Simulation summary

Experiment gives bulk SnO2 (rutile, P42/mnm) a band gap of 3.8 eV (powder, UV-vis-NIR diffuse reflectance). According to r²SCAN, rutile tin dioxide (001) [P42/mnm] (8.0-Å-thick slab) has a theoretical energy band gap of 1.00 eV.
At the HSE06@PBE level, a 2D sheet of MoO6W [Pmn21] (2-layer slab) shows a theoretical energy band gap of 2.97 eV.
According to HSE, copper thiophosphate [Pmn21] has a theoretical energy band gap of 2.18 eV.
In the lab, bulk GeO2 (rutile, P42/mnm) shows a band gap of 4.68 eV. At the PBE+D3(BJ) level, the (100) surface of rutile GeO2 [P42/mnm] (4.4 Å film) shows a theoretical energy band gap of 2.70 eV.